DFT results

compound  symmetry  case  theory  remark  result  measured
Li₂PdI₆  I4/mmm  at 0.5 GPa  DFT (PBE)  doubtful  longest I–X distance (X = first-shell neighbor) 2.988 angstrom  -
Fe  I4/mmm  +2% biaxial strain in the (001) plane  MACE-MPA-0 (machine-learned potential)  -  atomic volume 10.6 A^3/atom  unstrained Fe (Im-3m): volume 11.76 Å³/atom (298 K, diffraction)